First-principles data

- orthorhombic Ag2SO4 (Fddd): HSE volume per atom 14.2 Å3/atom; vs experiment: volume 13.40 Å³/atom (diffraction)
- cesium silver bismuth bromide (Fm-3m): revPBE bulk modulus K 15 GPa; vs experiment: bulk modulus 27.3 GPa
- osmium sesquisilicide (Pbcn): optB86b-vdW E_form -0.41 eV atom⁻¹; vs experiment: formation enthalpy -49.5 kcal/mol (298 K)
- PdCs2Se8 (I41/acd): vdW-DF3-opt2 length of lattice vector a 14.932 Å, c-axis lattice parameter 12.775 Å
- CdBi2S4 (C2/m): rVV10 length of lattice vector a 13.317 Å, unit-cell edge length b 4.054 Å, c-axis lattice parameter 14.751 Å, interaxial angle β 116.61 degrees; vs experiment: a = 13.12, b = 3.986, c = 14.623 Å (single crystal, 296.2 K, single-crystal X-ray diffraction, on the paper's own axes)
- monoclinic magnesium tungstate: PBE+U polycrystalline shear modulus G 62.3 GPa, Young's modulus (isotropic average) 162 GPa, orientation-averaged Poisson's ratio 0.298, elastic stiffness c11 210 GPa, elastic stiffness c12 88.8 GPa, elastic stiffness c13 91.9 GPa
- RbY(TeO3)2 (Pnma): vdW-DF-cx length of lattice vector a 13.504 Å, unit-cell edge length b 6.097 Å, c-axis lattice parameter 8.417 Å; vs experiment: a = 13.728, b = 6.041, c = 8.632 Å (298 K, diffraction, on the paper's own axes)
- AlB2-type MnB2 (P6/mmm), on the r2SCAN structure: RPA atomization energy per atom 4.85 eV atom⁻¹
- KI (Fm-3m): optB88-vdW polycrystalline shear modulus G 6.96 GPa, Young's modulus (isotropic average) 17.8 GPa, orientation-averaged Poisson's ratio 0.283, elastic stiffness c11 35.2 GPa, elastic stiffness c12 3.0 GPa, elastic stiffness c13 3.0 GPa; vs experiment: shear modulus 5.96 GPa, Young's modulus 14 GPa, Poisson's ratio 0.29 (NaCl structure, polycrystal, 298 K, Voigt-Reuss-Hill average of single-crystal constants, from single-crystal elastic constants), C11 27.4 GPa (cubic, single crystal, 298 K), C12 4.3 GPa (cubic, single crystal, 298 K)
- rock-salt CsF (Fm-3m): r²SCANh length of lattice vector a 6.001 Å; vs experiment: a = 6.01 Å (rock-salt, 298 K)
- scheelite-type sodium periodate: GGA-PBE (remark: of the electrons alone, at long wavelengths) optical index n 1.75, birefringence δ 0.0555; vs experiment: refractive index 1.705 (powder, at 589 nm, in the basal plane, grain immersion in white light)
- rhodium(III) sulfide (Pbcn): PBE+D3 E_form -0.58 eV atom⁻¹; vs experiment: formation enthalpy -243 kJ/mol, or -0.504 eV/atom (orthorhombic, 298 K)
- Pb3B3O10N (Pnma): r²SCAN E_form -1.73 eV atom⁻¹
- scheelite-type BaWO4 (I41/a): PBE0 theoretical E_g 7.19 eV
- orthorhombic palladium diselenide (Pbca), single point on the r2SCAN geometry: QSGW theoretical min. direct gap 1.65 eV
- CrB-type PtHf: r²SCAN+rVV10 atomization energy per atom 7.61 eV atom⁻¹